DFT results

At the r2SCAN level, KAgHgS2 [C2/m, no. 12] (+1.5% equibiaxial strain in (010)) shows a volume of 27.6 Å³ per atom. According to PBEsol, RuCu3Ti5 [I-4m2, no. 119] has a volume of 16.3 Å³ per atom. According to PBEsol, NaYCo4O8 [F-43m] (-3% biaxial strain in the (001) plane) has a volume of 10.2 Å³ per atom. According to PBEsol, KV2S2O [P4/mmm] has a volume of 17.2 Å³ per atom. According to LDA, La2TaN3O [Immm, no. 71] has a volume of 14.3 Å³ per atom. At the r2SCAN level, calcium metastannate (CaSnO3) [I4/mcm, no. 140] shows a volume of 12.6 Å³ per atom. Experimentally, CaSnO3 (Pm-3m) has a volume of 10.97 Å³/atom (diffraction). According to PBEsol, MgRh6Cu [C2/m, no. 12] has a volume of 13.6 Å³ per atom. At the rev-vdW-DF2 level, Nb2Pd [Fmmm, no. 69] shows a volume of 16.9 Å³ per atom. According to HSE06+D3, fcc argon has a volume of 42.5 Å³ per atom. According to PBEsol, Nb2Co3Al3 [P4mm, no. 99] (+2.25% [110] uniaxial strain) has a volume of 13.6 Å³ per atom. At the r2SCAN level, Ti2MoNi [Fm-3m, no. 225] shows a volume of 14.4 Å³ per atom. At the r²SCAN+D3(BJ) level, Hf2ZrTiSe8 [P2, no. 3] (-1.6% equibiaxial strain in (100)) shows a volume of 23.8 Å³ per atom. According to PBEsol, Na2UF8 [I4/mmm] has a volume of 14.9 Å³ per atom. According to PET-OMat-S (machine-learned potential), YCu3Al2 [Cmmm, no. 65] has a volume of 15.9 Å³ per atom. According to PET-OMat-S (machine-learned potential), Ca2TaO3 [Immm, no. 71] has a volume of 12.4 Å³ per atom. At the HSE03+SOC level, Ta2NiPt [Pmm2, no. 25] (at 2 GPa) shows a volume of 15.1 Å³ per atom.